Computed values

According to DFT (LDA), substitutional sulfur on the iodine site in a sheet of cadmium iodide (CdI2) (4.17% S-doped, at an in-plane biaxial strain of +1%) has a total spin magnetic moment of the cell of 1 Bohr magnetons and a largest single-site spin moment (m_max) of 0.685 Bohr magnetons. At the DFT (LDA) level, HfZr2S6(11-20) (space group P-3m1) (9.3 Å thick film) shows an E_vac − E_VBM of 5.43 eV. According to optB88-vdW, substitutional bismuth on the rhodium site in RhPtO4 (space group Cmmm) (substitution level 1/4) has a substitutional energy of 0.91 eV. According to DFT (LDA), a two-dimensional (2D) nanosheet of bismuth bromide (BiBr3) (space group C2/m) (2 monolayers) has a theoretical smallest valence-to-conduction band gap at the same k-point of 2.733 eV. At the DFT-PBEsol level, substitutional scandium on the zirconium site (site 1 of 2) in CeZr3O8 (space group Amm2) (substitution level 1/6) shows a theoretical widest band gap in the vicinity of the Fermi level of 1.817 eV and a theoretical energy gap between occupied and unoccupied states of 0.000 eV. When bulk Ta (Im-3m) is measured, the band gap is 0 eV (a metal, no gap). According to LDA (VWN), the (001) surface of Ta (space group Im-3m) (14.8 Å film) has a theoretical energy band gap of 0.00 eV. At the LDA (VWN)+U level, a two-dimensional (2D) nanosheet of CdCl2-type cobalt chloride (space group R-3m) (2 monolayers) shows a largest single-site spin moment (m_max) of 2.664 Bohr magnetons. At the HSE06@PBE level, the (111) surface plane of cesium hexachlorogermanate (Cs2GeCl6) (space group Fm-3m) (22.8 Å thick film) shows a CBM depth below vacuum of 4.05 eV. At the PET-MAD-S 1.6 (machine-learned potential) level, Sn3Ge5 (space group Cm) shows a volume of 27.8 Å³ per atom. At the r²SCAN+D3(BJ) level, 4H-germanium(10-10) (slab thickness 6.9 Å, H-passivated) (remark: doubtful: it includes the strain energy of another functional's geometry) shows a surface energy γ relative to the bulk crystal and gas-phase H2 of 0.402 J/m^2. At the DFT-PBEsol level, a neutral Zr vacancy in HfZrO4 (space group I-4m2) (30-atom cell) shows a theoretical widest band gap in the vicinity of the Fermi level of 3.719 eV and a theoretical energy gap between occupied and unoccupied states of 0.228 eV. When Pd (fcc, Fm-3m) is measured, the mean surface energy is 2.1 J/m². At the PET-OMAD-S (machine-learned potential) level, the (311) surface plane of palladium (Pd) (space group Fm-3m) (10.5 Å thick film) shows an E_surf of 1.83 J/m^2. At the MACE-MPA-0 (machine-learned potential) level, BaCaGa4P4(11-20) (space group P-3m1) (5.9 Å thick film) shows an E_surf of 0.67 J/m^2. According to DFT-r2SCAN, HfTi2C3(10-10) (space group P-3m1) (5.5 Å thick film) has a theoretical energy band gap of 0.00 eV. At the DFT (LDA) level, substitutional selenium on the nitrogen site (next to 2 In and 4 Sc) in Sc4InN5 (space group C2/m) (substitution level 1/15) shows a theoretical widest band gap in the vicinity of the Fermi level of 0.561 eV and a theoretical energy gap between occupied and unoccupied states of 0.000 eV. At the DFT-PBE level, LiPd(11-20) (space group P-6m2) (9.6 Å thick film) (remark: doubtful: it includes the strain energy of another functional's geometry) shows an E_surf of 1.11 J/m^2. According to DFT-PBE, the (010) surface plane of zirconium diphosphide (ZrP2) (space group Pnma) (7.0 Å thick film) has a theoretical energy band gap of 0.00 eV. At the LAK level, substitutional germanium on the indium site in InAlPAs (space group R3m) (substitution level 1/7) (remark: doubtful: it includes the strain energy of another functional's geometry) shows a substitutional energy of 1.54 eV. According to HSE06@PBE, substitutional phosphorus on the nitrogen site (site 4 of 6) in In2GaAl3N6 (space group P3m1) (substitution level 1/18) has a theoretical widest band gap in the vicinity of the Fermi level of 2.233 eV and a theoretical energy gap between occupied and unoccupied states of 2.233 eV. According to DFT (LDA), a neutral vacant tungsten site (next to 6 Se) in W2SSe3 (space group P-3m1) (36-atom supercell, referenced to the pure elements) (remark: doubtful: it includes the strain energy of another functional's geometry) has an E_f of 4.92 eV. According to DFT-PBE, Co4Pd(010) (space group Immm) (5.3 Å thick film) has an E_surf of 2.25 J/m^2. According to HSE06+D3(BJ)-ATM, a neutral vacant lithium site in lithium hydroxide (LiOH) (space group P4/nmm) (simulation box of 48 atoms) has a theoretical widest band gap in the vicinity of the Fermi level of 5.493 eV, a theoretical energy gap between occupied and unoccupied states of 0.412 eV, a total spin magnetic moment of the cell of 1 Bohr magnetons and a largest single-site spin moment (m_max) of 0.086 Bohr magnetons. At the DFT-PBEsol level, substitutional antimony on the germanium site (next to 4 Si) in SnSi2Ge3 (space group P3m1) (substitution level 1/12) shows an electronic DOS in a window of about ±0.4 eV centered on the Fermi energy of 0.168 states/eV per atom. According to rev-vdW-DF2, substitutional bromine on the tellurium site in PtTe (space group R-3m) (substitution level 1/14) has an electronic DOS in a window of about ±0.4 eV centered on the Fermi energy of 0.462 states/eV per atom. At the DFT-PBEsol level, a two-dimensional (2D) nanosheet of TiSTe (biaxially strained in-plane by +3%) (remark: doubtful) shows a vacuum work function of 4.97 eV. In experiments on Cs2O (R-3m), the smallest direct gap is 2.2 eV (powder, 4.2 K, optical absorption). According to DFT-PBE, cesium oxide (Cs2O) (space group R-3m) has a theoretical smallest valence-to-conduction band gap at the same k-point of 0.997 eV. According to DFT (LDA), ScZr3Si4(100) (space group Imm2) (3.8 Å thick film) has a vacuum work function of 3.68 eV. At the DFT (LDA) level, rock salt sodium hydride(110) (11.9 Å thick film) shows a theoretical smallest valence-to-conduction band gap at the same k-point of 3.354 eV. According to DFT-PBE, zinc blende aluminum phosphide(110) (space group F-43m) (5.8 Å thick film) has an E_vac − E_VBM of 5.58 eV. At the vdW-DF level, neutral molybdenum on the ruthenium site in V2MoRu (space group Fm-3m) (simulation box of 32 atoms) shows an electronic DOS in a window of about ±0.4 eV centered on the Fermi energy of 0.604 states/eV per atom. At the DFT-PBEsol level, In2Al5(100) (space group C2/m) (8.9 Å thick film) shows a theoretical energy band gap of 0.00 eV. According to PET-OMat-S (machine-learned potential), Ni2GeSi(010) (space group Pmc21) (17.3 Å thick film) has an E_surf of 1.78 J/m^2.